Compound & Symmetry & Case & Theory & Remark & Result & experiment \\
\hline
O4Sn3Zn & #221 & - & DFT (PBEsol) & - & calculated energy band gap 0.00 eV & - \\
Ge-I & - & - & r2SCAN+rVV10 & - & polycrystalline P-wave velocity 5.305 km s⁻¹; polycrystalline shear wave velocity 3.227 km s⁻¹; Debye characteristic temperature from elastic data 374.6 K & longitudinal speed of sound = 5.41 km/s, transverse speed of sound = 3.18 km/s (298 K, quasi-isotropic), Debye temperature = 370 K (diamond) \\
MgCdHgTe3 & C222 & - & DFT (PBEsol) & - & hole effective mass (harmonic mean over directions) 0.160 m_0; mixing energy relative to MgHg2Te3 and MgCd2Te3 in the I-4m2 structure 1.643 meV/atom & - \\
(110)-oriented AgCs2F6Y surface & #225 & t_film = 10.0 Å & r2SCAN meta-GGA & - & electron affinity (EA) 2.92 eV & - \\
monoclinic ClKO3 & #11 & F on the Cl site, 1 out of 8 & HSE06@PBE & - & calculated width of the largest electronic gap close to EF 4.433 eV; calculated highest occupied to lowest unoccupied eigenvalue gap 4.433 eV & undoped ClKO3 (P21/m): band gap = 8.0 eV (reflection and photoemission yield spectra) \\
ordered In0.5Al0.5As & #156 & - & r2SCAN meta-GGA & - & ΔHf -0.48 eV/atom & - \\
ordered Zn0.5Cd0.5S0.75Se0.25 & #8 & - & PW91 & - & hole effective mass (harmonic mean over directions) 0.357 m_0 & - \\
ordered Ga0.5Al0.5N & #156 & neutral Ga antisite on the Al site, (0001)-oriented, in-plane biaxial strain of -2%, supercell size 36 atoms & PBE0@PBE & - & calculated width of the largest electronic gap close to EF 4.917 eV; calculated highest occupied to lowest unoccupied eigenvalue gap 4.917 eV & - \\
C & R-3 & (10-11) surface, 7.1 Å film, hydrogen-capped & HSE06@PBE & - & valence band maximum below the vacuum level 4.80 eV & - \\
HfSTe & - & two-dimensional (2D) nanosheet, at an in-plane biaxial strain of +2.4% & DFT (PBEsol) & - & workfunction 4.68 eV & - \\
baddeleyite (O2Zr) & - & (001) facet, t_film = 8.0 Å & PET-OMAD-S (machine-learned potential) & doubtful: the cells may differ in a second way, such as a distortion that only some of them made, so their differences needn't come from the stated change & γ_surf 1.44 J/m² & O2Zr (monoclinic, P21/c): mean surface energy = 1.9 J/m² (surface enthalpy, derived from calorimetric data) \\
PbCdTe2 & R-3m & - & r2SCAN+rVV10 & - & V/N 30.8 Å³/atom & - \\